First-principles data

1. Sr$_{2}$ZrSnO$_{6}$ [I4/m, No. 87], -2.4% (100) biaxial strain, out-of-plane dimension fixed: HSE06@PBE theoretical band-gap energy 6.5 eV
2. KCuVN$_{2}$ [P$\bar{4}$m2, No. 115], uniaxially strained by +2% along [110]: DFT-PBEsol net magnetization 0.2 μB per atom
3. GaS, sheet: DFT-PBEsol (remark: without LO-TO splitting) highest optical phonon frequency at Γ 360 1/cm
4. greenockite (cadmium monosulfide), +2% equibiaxial strain in (10$\bar{1}$0): DFT (LDA) mean atomic volume 24 Å³/atom [lab value: unstrained CdS (P63mc): volume = 25.12 Å³/atom (diffraction)]